Computed values

Q: What does DFT (r2SCAN) give for AlN [Fm-3m] (biaxially strained by -1% in the (110) plane) (remark: without LO-TO splitting)?
A: The highest optical phonon frequency at Γ is 516 cm⁻¹.
Measurements on AlN (F-43m) find a highest zone-centre phonon of 646 cm⁻¹ (film, infrared spectroscopic ellipsometry).

Q: What does DFT (PBEsol) give for NbMoNiAl [F-43m]?
A: The elastic stiffness constant C$_{44}$ is 66.45 GPa, the Voigt-Reuss-Hill Poisson ratio ν$_{VRH}$ is 0.353, the longitudinal sound velocity v$_l$ (polycrystalline) is 5.902 km s⁻¹, the v$_t$ (polycrystal) is 2.815 km s⁻¹ and the Debye temperature from elastic wave velocities is 386.9 K.